Within r2SCAN+rVV10, Nb3Sb2Te5 (I-43m) is found to have an atomic volume of 23.9 Å³/atom. When WO3 (P4/nmm) is measured, the volume is 13.83 Å³/atom (diffraction). Within r²SCAN, WO3 (P2_1/c) is found to have an atomic volume of 13.3 Å³/atom.